r²SCAN+U+rVV10 run on CrF2 in Pbca, orthorhombic finished: maximum atomic magnetic moment μ_max = 3.12 μ_B, magnetic polarization J = 1.29 T, energy by which FM order is favored over the best competing order = 3 meV per magnetic atom [measured: CrF2 (monoclinic distorted rutile, P21/c): ordered moment 3.6 μB (for Cr, neutron powder diffraction)]
r2SCAN meta-GGA run on ScRh6Si3P in P-6m2 finished: volume per atom = 14.0 Å^3/atom
r2SCAN meta-GGA run on La3Pt2Sn3 in Cmcm, orthorhombic finished: ΔH_f = -1.01 eV atom⁻¹
r²SCAN+rVV10 run on YNI in P21/c, monoclinic finished: calculated band gap E_g = 1.84 eV
r2SCAN meta-GGA run on Na4FeO3 in Cmc21, orthorhombic finished: maximum atomic magnetic moment μ_max = 3.19 μ_B, magnetic polarization J = 0.00 T, energy by which FM order is favored over the best competing order = -30.4 meV per magnetic atom
G₀W₀@r²SCAN, before the exciton run on Ga5Al(BO3)6 in P-1, triclinic finished: one-shot GW bandgap before subtracting the exciton binding energy = 7.60 eV
HSEsol run on CsCl-type TlCl finished: ΔH_f = -1.01 eV atom⁻¹ [measured: formation enthalpy -204.9 kJ/mol (298 K)]
r2SCAN meta-GGA run on Li4PdPt4O12 in C2/c, monoclinic finished: volume per atom = 11.2 Å^3/atom
r²SCAN+U run on Li3Ni5O8 in R-3m, rhombohedral (remark: the magnetic order is undecided) finished: maximum atomic magnetic moment μ_max = 1.68 μ_B, magnetic polarization J = 0.25 T, magnitude of the spin polarisation P at the Fermi energy = 100 %, energy by which FM order is favored over the best competing order = -8 meV per magnetic atom
r2SCAN meta-GGA run on PrMn2As3O12 in P2, monoclinic finished: ΔH_f = -1.91 eV atom⁻¹
r2SCAN meta-GGA run on CoBe4N in C2/m, monoclinic finished: ΔH_f = -0.39 eV atom⁻¹
r2SCAN meta-GGA run on scheelite SrWO4 in I41/a, tetragonal finished: high-frequency dielectric constant ε_∞ (r2SCAN) = 3.34